With DFT-r2SCAN, we obtain for orthorhombic Ti$_{4}$Ru$_{3}$Cu$_{3}$ [Pmma, orthorhombic] a ρ$_{calc}$ of 8.22 g cm⁻³, an E$_{hull}$ (compound itself excluded from the hull) of 52 meV/atom, a cohesion energy of 5.42 eV atom⁻¹ and a density of states at the Fermi level of 0.49 per eV per atom.
With DFT-HSE06, we obtain for triclinic Br$_{2}$O$_{3}$ [P$\bar{1}$, triclinic] a calculated minimum direct band gap of 2.58 eV.
Calculations on SrN2 [Pa-3] with DFT-r2SCAN yield a formation energy of -0.50 eV atom⁻¹.
Calculations on orthorhombic CoNi$_{2}$Zn$_{2}$P$_{2}$S$_{2}$ [Amm2, orthorhombic] with r2SCAN+rVV10 yield a ρ$_{calc}$ of 5.17 g cm⁻³, an E$_{hull}$ (compound itself excluded from the hull) of 96 meV/atom, a cohesion energy of 4.12 eV atom⁻¹ and a density of states at the Fermi level of 0.32 per eV per atom.
Calculations on monoclinic InTa$_{3}$N$_{6}$ [C2/m, monoclinic] with DFT-r2SCAN yield a V/N of 13.2 A^3/atom.
With DFT-r2SCAN, we obtain for hexagonal La$_{3}$TiBi$_{5}$ [P6$_{3}$/mcm, hexagonal] a compression modulus of 56 GPa.
With r2SCAN+rVV10, we obtain for rhombohedral NbFeNiAs [R3m, rhombohedral] a V/N of 13.3 A^3/atom.
With r2SCAN+rVV10, we obtain for Ti2VSiP5 [Pmmn] a magnetization M of 0.00 μB/atom.
With r2SCAN+rVV10, we obtain for Sc2Si5Sb3 [C2/m] a magnetization M of 0.00 μB/atom.
Calculations on orthorhombic TiGa$_{3}$Si$_{2}$ [Pmm2, orthorhombic] with DFT-r2SCAN yield a ρ$_{calc}$ of 5.09 g cm⁻³, an E$_{hull}$ (compound itself excluded from the hull) of 31 meV/atom, a cohesion energy of 4.00 eV atom⁻¹ and a density of states at the Fermi level of 0.26 per eV per atom.
With DFT-r2SCAN, we obtain for cubic FeCoPd$_{14}$Be$_{16}$ [Fm$\bar{3}$m, cubic] a formation energy of -0.52 eV atom⁻¹.
Calculations on trigonal Cs$_{3}$AgI$_{2}$ [P$\bar{3}$m1, trigonal] with DFT-r2SCAN yield a V/N of 56.9 A^3/atom.
With a test of r2SCAN's magnetic order (no splitting calculated), we obtain for monoclinic Cu$_{2}$HgO$_{3}$ [C2/c, monoclinic] a HSE06-calculated average altermagnetic (AM) splitting of opposite-spin bands of 0.000 eV.
With DFT-HSE06, we obtain for orthorhombic Sr$_{5}$Bi$_{6}$NiO$_{12}$Cl$_{6}$ [Amm2, orthorhombic] a calculated band gap of 3.41 eV.
With DFT-r2SCAN, we obtain for hexagonal Ru$_{3}$Ge [P6$_{3}$/mmc, hexagonal] a magnetization M of 0.52 μB/atom.
With r2SCAN+U+rVV10, we obtain for orthorhombic CsFeI$_{4}$ [Pnma, orthorhombic] a ρ$_{calc}$ of 4.22 g cm⁻³ and an E$_{hull}$ (compound itself excluded from the hull) of 49 meV/atom.
With DFT-r2SCAN, we obtain for the (101) surface of tetragonal Bi$_{2}$Cd$_{5}$O$_{8}$ [I4/mmm, tetragonal] a surface energy of 0.82 J/m².
Calculations on orthorhombic MnIrB [Pmc2$_{1}$, orthorhombic] with DFT-r2SCAN yield a ρ$_{calc}$ of 12.41 g cm⁻³, an E$_{hull}$ (compound itself excluded from the hull) of 35 meV/atom, a cohesion energy of 5.92 eV atom⁻¹ and a density of states at the Fermi level of 0.30 per eV per atom.
Calculations on triclinic Ca$_{3}$NbO$_{5}$ [P$\bar{1}$, triclinic] with DFT-r2SCAN yield a magnetization M of 0.00 μB/atom.
Calculations on tetragonal Mn$_{3}$B [I$\bar{4}$, tetragonal] with DFT-r2SCAN yield a ρ$_{calc}$ of 7.14 g cm⁻³, an E$_{hull}$ (compound itself excluded from the hull) of 88 meV/atom, a cohesion energy of 4.12 eV atom⁻¹ and a density of states at the Fermi level of 0.46 per eV per atom.
Calculations on trigonal Li$_{2}$Ca$_{2}$NdLuF$_{12}$ [P3, trigonal] with r2SCAN0 yield a formation energy of -4.16 eV atom⁻¹.
Calculations on monoclinic MnTa$_{3}$V$_{8}$N$_{6}$ [Cm, monoclinic] with DFT-r2SCAN yield a magnetization M of 0.00 μB/atom.
Calculations on triclinic Ta$_{2}$SiO$_{7}$ [P$\bar{1}$, triclinic] with r2SCAN+rVV10 yield a V/N of 12.6 A^3/atom.
With DFT-r2SCAN, we obtain for ZrWN2 [Pnma] a shear modulus G of 158.9 GPa and a Young's modulus of 406 GPa.
With DFT-r2SCAN, we obtain for the (010) Ge2K2LiRbSi2 surface [Pmmn] a surface energy of 0.25 J/m².
With DFT-HSE06, we obtain for cubic AgSbO$_{3}$ [Pn$\bar{3}$, cubic] a calculated minimum direct band gap of 1.98 eV. Experimentally, AgSbO3 (Fd-3m) has an optical gap of 2.3 eV (at room temperature, by spectroscopic ellipsometry, on a polished pressed pellet).
With DFT-r2SCAN, we obtain for ZrRh4Ir [P4/mmm] a formation energy of -0.48 eV atom⁻¹.
With PBEsol+DMFT at 600 K with a fixed double counting, we obtain for Nb3AlC [Cmcm] a share of the density of states projected onto magnetic ions at the poorer gap edge in dynamical mean-field theory (0 if there is no gap or a wide band sets it) of 0.00 %.
With DFT-r2SCAN, we obtain for Sr4S3 [P4/mmm] a V/N of 31.8 A^3/atom.
Calculations on monoclinic AuAl [C2/m, monoclinic] with DFT-r2SCAN yield a filled d-band upper edge position of -4.14 eV.
With DFT-r2SCAN, we obtain for orthorhombic Co$_{2}$NiB$_{2}$ [Pnnm, orthorhombic] a shear modulus G of 125.6 GPa and a Young's modulus of 325 GPa.
With TASK, we obtain for hexagonal LaAg$_{3}$Sc$_{2}$O$_{6}$ [P6$_{3}$/mcm, hexagonal] a calculated difference between the minimum direct gap and the fundamental gap with the TASK functional of 0.00 eV.